{"formula": "1T-VS2", "case": "+1.2% uniaxial strain parallel to [11-20]", "xc": "HSE06+D3(BJ)", "largest local spin magnetic moment μ_spin [μ_B]": 1.141, "E_strained − E_unstrained [meV/atom]": 1.252, "uniaxial stress (tension positive) [GPa]": 1.945}
{"formula": "VSbO5", "sg": "C2/c", "xc": "GGA-PBEsol", "direction-averaged hole mass mh (harmonic mean) [m₀]": 3.476}
{"formula": "orthorhombic Ag-Pd-Cu-Sn compound Ag3PdCu2Sn2", "sg": "Amm2", "xc": "SevenNet-0 (machine-learned potential)", "softest optical mode frequency at q = 0 (negative if unstable) [cm-1]": 39.40}
{"formula": "rhombohedral ordered Cd0.75Zn0.25Se", "sg": "R3m", "xc": "r2SCAN meta-GGA", "remark": "without LO-TO splitting", "highest phonon wavenumber at q = 0 (without LO–TO splitting) [cm-1]": 222}
{"formula": "rhombohedral ordered Rb0.8Na0.2H", "sg": "R-3m", "xc": "HSE06 hybrid DFT", "mean atomic volume [Å^3/atom]": 24}
{"formula": "orthorhombic barium indium germanide (BaInGe)", "sg": "Pnma", "xc": "r2SCAN meta-GGA", "density of electronic states g(E) within roughly 0.4 eV on either side of the Fermi level [states/eV per atom]": 0.299}
{"formula": "rhombohedral GaAl3As3P", "sg": "R3m", "xc": "PET-OMAD-S (machine-learned potential)", "formation energy from the elements [eV atom⁻¹]": -0.4}
{"formula": "rhombohedral MgCd3S2Se2", "sg": "R3m", "case": "pressurized to 4.5 GPa", "xc": "vdW-DF3-opt1", "mean atomic volume [Å^3/atom]": 24}
{"formula": "3R-YCuO2", "case": "(0001) plane strained biaxially by +0.8%", "xc": "B3LYP", "computed smallest direct gap [eV]": 4.705}
{"formula": "K5AuP2", "sg": "R-3m", "xc": "GGA-PBEsol", "mean atomic volume [Å^3/atom]": 29, "experiment": "K5AuP2 (P63/mmc): volume = 32.18 Å³/atom (diffraction)"}
{"formula": "tetragonal cesium zinc fluoride (Cs2ZnF5)", "sg": "P4/mmm", "xc": "MS-B86bl", "density of electronic states g(E) within roughly 0.4 eV on either side of the Fermi level [states/eV per atom]": 0.607}
{"formula": "orthorhombic hafnium tungsten titanium silicide (Hf2WTiSi4)", "sg": "Pmm2", "xc": "HSE12", "mean atomic volume [Å^3/atom]": 16}
{"formula": "rhombohedral barium indium oxide (Ba3In4O9)", "sg": "R-3", "xc": "GGA-PBEsol", "softest optical mode frequency at q = 0 (negative if unstable) [cm-1]": -107.5, "mean electronic dielectric constant ε∞": 4.831, "long-wavelength index of refraction (isotropic average)": 2.198, "optical birefringence (extraordinary minus ordinary)": 0.047}
{"formula": "orthorhombic manganese telluride (MnTe)", "sg": "Cmc2_1", "case": "(100) plane strained biaxially by -1.2%", "xc": "DD-RSH-CAM", "largest local spin magnetic moment μ_spin [μ_B]": 4.624, "experiment": "unstrained MnTe (NiAs type, P63/mmc): ordered moment = 5 μB (for Mn)"}
{"formula": "monoclinic barium lanthanum hydride (BaLaH5)", "sg": "C2/c", "xc": "evGW@r²SCAN", "computed band gap [eV]": 4.0}
{"formula": "tetragonal Mg-Zr-Zn compound MgZrZn", "sg": "P4/nmm", "case": "(001) plane strained biaxially by +3.6%", "xc": "HSE06 hybrid DFT", "mean atomic volume [Å^3/atom]": 20}